Mn₃AlC (Pm3̄m) | revPBE (remark: without LO-TO splitting) | maximum zone-center phonon frequency (no LO-TO splitting) 713 cm^-1
CsCl-type TiRu, at 1.5 gigapascals | LDA (remark: without LO-TO splitting) | maximum zone-center phonon frequency (no LO-TO splitting) 236 cm^-1
zinc blende AlN, in the unit cell of GaN | PBEsol (remark: without LO-TO splitting) | maximum zone-center phonon frequency (no LO-TO splitting) 578 cm^-1 [expt.: AlN (F-43m): highest zone-centre phonon = 646 cm⁻¹ (film, infrared spectroscopic ellipsometry)]
InTe (P6₃/mmc), ε_[112̄0] = +0.75%, uniaxial | r²SCAN+rVV10 (remark: without LO-TO splitting) | maximum zone-center phonon frequency (no LO-TO splitting) 206 cm^-1
HfCoPtSi₂ (I4̄m2) | SevenNet-0 (machine-learned potential) (remark: without LO-TO splitting) | maximum zone-center phonon frequency (no LO-TO splitting) 545 cm^-1
NiAs-type SnCu (P6₃/mmc) | PET-MAD-S 1.6 (machine-learned potential) (remark: without LO-TO splitting) | maximum zone-center phonon frequency (no LO-TO splitting) 224 cm^-1
Cd2AsBr (P3m1) | LDA (remark: without LO-TO splitting) | maximum zone-center phonon frequency (no LO-TO splitting) 211 cm^-1
LiCuZr4S8 (F-43m) | GFN1-xTB (tight binding) (remark: without LO-TO splitting) | maximum zone-center phonon frequency (no LO-TO splitting) 377 cm^-1
YAgSTe (Pmm2) | PBEsol (remark: without LO-TO splitting) | maximum zone-center phonon frequency (no LO-TO splitting) 325 cm^-1
LT-TiPtGe, biaxially strained by +1% in the (111) plane, cell otherwise fixed | r²SCAN (remark: without LO-TO splitting) | maximum zone-center phonon frequency (no LO-TO splitting) 241 cm^-1
LiAg₃I₄ (C2/m) | PBE (remark: without LO-TO splitting) | maximum zone-center phonon frequency (no LO-TO splitting) 200 cm^-1
Ga₃As₂Sb (Imm2), (100) plane strained biaxially by -3% | MACE-MPA-0+D3(BJ) (machine-learned potential) (remark: without LO-TO splitting) | maximum zone-center phonon frequency (no LO-TO splitting) 273 cm^-1
NiAs-type NiTe | PBEsol (remark: without LO-TO splitting) | maximum zone-center phonon frequency (no LO-TO splitting) 215 cm^-1
alpha-GeTe | PBE (remark: without LO-TO splitting) | maximum zone-center phonon frequency (no LO-TO splitting) 137 cm^-1 [expt.: highest zone-centre phonon = 140 cm⁻¹ (rhombohedral, A1 mode, Raman)]
PNbS4 (I-4), +1% biaxial strain in the (001) plane | r²SCAN (remark: without LO-TO splitting) | maximum zone-center phonon frequency (no LO-TO splitting) 442 cm^-1
Mo₂Se₃Te (P3m1) | PBE+D3(BJ) (remark: without LO-TO splitting) | maximum zone-center phonon frequency (no LO-TO splitting) 343 cm^-1